Computed values

- thallium strontium plutonium sulfide Tl2SrPuS4 (space group P2/m): HSE06 theoretical least direct gap 1.10 eV
- magnesium titanium oxide MgTi8O16 (space group P1): r²SCAN+U theoretical least direct gap 0.52 eV
- silver nickel sulfide AgNi2S3 (space group P-3m1): HSE06 theoretical least direct gap 0.56 eV, theoretical band gap with spin-orbit coupling 0.28 eV, theoretical least direct gap with spin-orbit coupling 0.56 eV
- lithium chromium titanium selenide Li2CrTiSe4 (space group P2/m): HSE06 theoretical least direct gap 1.11 eV
- Na2Co2TeO6 (space group C2/m): r²SCAN+U theoretical least direct gap 2.18 eV, theoretical band gap with spin-orbit coupling 2.18 eV
- Cs2RbSiF7 (space group Cmmm): HSE06 theoretical least direct gap 7.75 eV, theoretical band gap with spin-orbit coupling 7.74 eV
- potassium lead zinc selenide K2PbZn2Se4 (space group C2/m): HSE06 theoretical least direct gap 2.17 eV, theoretical band gap with spin-orbit coupling 1.80 eV, theoretical least direct gap with spin-orbit coupling 1.96 eV
- C18H16N2S4 (space group P2_1/c): HSE06 theoretical least direct gap 4.16 eV, theoretical band gap with spin-orbit coupling 4.11 eV
- Cd2Si(P2O7)2 (space group C2/c): HSE06 theoretical least direct gap 6.26 eV, theoretical band gap with spin-orbit coupling 6.19 eV
- ordered BiTeBr0.5Cl0.5 (space group P3m1): HSE06 theoretical least direct gap 1.75 eV, theoretical band gap with spin-orbit coupling 0.68 eV, theoretical least direct gap with spin-orbit coupling 0.71 eV
- NaMgMnBr5 (space group C2/c): HSE06 theoretical least direct gap 4.70 eV
- sodium thallium gallium iodide NaTl2GaI4 (space group P2/m): HSE06 theoretical least direct gap 2.26 eV, theoretical band gap with spin-orbit coupling 1.96 eV, theoretical least direct gap with spin-orbit coupling 2.03 eV
- zinc beryllium selenide Zn3BeSe4 (space group P-43m): HSE06 theoretical least direct gap 2.99 eV, theoretical band gap with spin-orbit coupling 2.85 eV, theoretical least direct gap with spin-orbit coupling 2.85 eV
- Ag3SiF7 (space group Cm): HSE06 theoretical least direct gap 3.38 eV, theoretical band gap with spin-orbit coupling 2.98 eV
- C7H10N2O5 (space group P21): HSE06 theoretical least direct gap 5.91 eV, theoretical band gap with spin-orbit coupling 5.79 eV
- DyAg(C2O4)(SO4)·H2O (space group C2/m): HSE06 (remark: 4f levels left out) theoretical least direct gap 4.66 eV
- gamma-CoV2O6 (space group P-1): HSE06 theoretical least direct gap 2.85 eV
- Na2Pb2MgO6 (space group C2/m): r2SCAN theoretical least direct gap 2.03 eV, theoretical band gap with spin-orbit coupling 1.90 eV
- AgHIBr (space group R3m): HSE06 theoretical least direct gap 3.02 eV, theoretical band gap with spin-orbit coupling 2.75 eV, theoretical least direct gap with spin-orbit coupling 2.75 eV
- AgC4NH3I (space group P-1): HSE06 theoretical least direct gap 2.85 eV, theoretical band gap with spin-orbit coupling 2.43 eV, theoretical least direct gap with spin-orbit coupling 2.70 eV; vs experimental value: optical gap = 2.92 eV (powder, diffuse reflectance)
- cesium nickel platinum selenide Cs2Ni2PtSe4 (space group Fmmm): HSE06 theoretical least direct gap 2.08 eV, theoretical band gap with spin-orbit coupling 1.90 eV, theoretical least direct gap with spin-orbit coupling 2.00 eV
- potassium actinium uranium sulfide K2AcUS4 (space group P2/m): HSE06 theoretical least direct gap 1.02 eV
- lanthanum silver niobium oxide LaAgNb2O7 (space group I-4m2): HSE06 theoretical least direct gap 2.63 eV, theoretical band gap with spin-orbit coupling 2.47 eV, theoretical least direct gap with spin-orbit coupling 2.47 eV
- lithium zirconium chloride Li3ZrCl7 (space group Cm): HSE06 theoretical least direct gap 4.61 eV, theoretical band gap with spin-orbit coupling 4.60 eV